Calculated properties

double perovskite barium nickel tungstate | r²SCAN | cell volume per atom 13.1 Å3/atom; vs expt.: volume = 13.12 Å³/atom (diffraction)